Simulation summary

Q: What does GGA-PBEsol give for the (010) surface of Ta2Mo2C3 in C2/m (film thickness 7.7 Å)?
A: The surface energy per unit area is 3.47 J/m^2.

Task: estimate the r²SCAN+D3(BJ) result for a 2D slab of NbSe2Cl2 in P-1 (1L nanosheet).
Answer: electron effective mass 1.38 m_0

Q: What does r²SCAN give for the neutral zinc vacancy (7-fold site) in Sr4MgZn3 in Pmm2 (32-atom cell, μi = μi(pure element))?
A: The E_form is 0.64 eV.

Task: estimate the GGA-PBEsol result for the (010) surface of K2MgH3F in Immm (film thickness 10.1 Å).
Answer: surface energy per unit area 0.40 J/m^2

Q: What does r²SCAN give for an arsenic substitutional on bismuth (site 2 of 2) in MgFeBi2O6 in R3 (1 out of 8)?
A: The average nearest-neighbor distance at the 6-coordinate dopant site is 1.901 Å and the relative variation of the volume per atom is -1.297 %.

Task: estimate the r²SCAN result for a neutral magnesium-on-selenium antisite defect in MgSe2 in R-3m (Se-rich limit, 24-atom supercell).
Answer: E_form 4.13 eV

Task: estimate the DFT-LDA result for a 2D slab of Mo2Se3Te in P2/m (2 monolayers).
Answer: calculated direct band gap 1.280 eV
In experiments on Mo2Se3Te (alloy, P63/mmc), the optical gap is 1.42 eV (1 layer, photoluminescence peak).

Task: estimate the HSE result for CaAg6Ga4 in P-6m2.
Answer: DOS within ~0.4 eV of EF 0.315 states/eV per atom

Q: What does GGA-PBEsol give for Ca3Mg7In4 in P-1?
A: The DOS within ~0.4 eV of EF is 0.476 states/eV per atom.

Task: estimate the HSE result for MgCd3S4 in P-4m2.
Answer: lattice parameter along the a axis 4.128 Å, length of lattice vector c 11.63 Å, density 4.103 g cm⁻³, mean NN distance 2.514 Å and average distance between Cd and its 4 nearest neighbours 2.548 Å

Q: What does HSE give for the neutral mercury vacancy in MgHgSeTe in Pmm2 (32-atom cell, μi = μi(pure element)) (remark: doubtful: it includes the strain energy of another functional's geometry)?
A: The E_form is 2.91 eV.

Q: What does GGA-PBEsol give for Zr4CoNiPt2 in Pm?
A: The volume is 17.4 Å³ per atom.

Q: What does HSE12s give for a film, in (100) orientation, of MnAu3 (~8 Å thick, outermost Au replaced by Pd) (remark: doubtful)?
A: The electron work function is 4.43 eV.

Q: What does r²SCAN give for a calcium substitutional on sodium in NaLi2CrO4 in I-42m (1 out of 4) (remark: doubtful)?
A: The substitution energy is -2.52 eV.

Q: What does r²SCAN give for a cadmium substitutional on sodium in CsNa2As in Pmmn (1 out of 16) (remark: doubtful: the moment doesn't fit the electron count, so bands are partly filled on this k-mesh)?
A: The net spin magnetisation per cell is 0.750 Bohr magnetons and the maximum atom-resolved spin moment is 0.101 Bohr magnetons.

Q: What does DFT-LDA give for InAl6Sb7 in R3m?
A: The calculated widest band gap in the vicinity of the Fermi level is 0.766 eV and the calculated E_LUMO − E_HOMO is 0.766 eV.

Q: What does r²SCAN+D3(BJ) give for a 2D slab of HfSn2S6 in C2/m (1L nanosheet)?
A: The electron affinity (EA) is 5.53 eV.

Q: What does HSE give for the (11-20) surface of CaGeSeO6 in P312 (film thickness 4.9 Å)?
A: The calculated band gap Eg is 4.59 eV.

Task: estimate the r²SCAN+D3(BJ) result for a 2D slab of AsNbO4 in P-1 (1L nanosheet).
Answer: electron affinity (EA) 3.40 eV

Task: estimate the HSE result for an arsenic substitutional on lead in rock-salt lead sulphide (1 out of 16).
Answer: calculated widest band gap in the vicinity of the Fermi level 1.008 eV and calculated E_LUMO − E_HOMO 0.000 eV
In experiments on undoped PbS (Fm-3m), the band gap is 0.41 eV (direct).

Q: What does rVV10 give for a 2D slab of Sb2AsS2 in C2/m (2 monolayers)?
A: The electron affinity (EA) is 3.88 eV.

Task: estimate the HSEsol result for SrRuGa in P4/nmm.
Answer: calculated band gap Eg 0.00 eV

Q: What does GGA-PBEsol give for NaLiY2F8 in Cmcm?
A: The calculated widest band gap in the vicinity of the Fermi level is 7.413 eV and the calculated E_LUMO − E_HOMO is 7.413 eV.

Q: What does r²SCAN+SOC give for a neutral Nb vacancy (next to 1 Nb and 7 Ta) in Ta4Nb3 in R-3m (28-atom cell)?
A: The DOS within ~0.4 eV of EF is 1.216 states/eV per atom.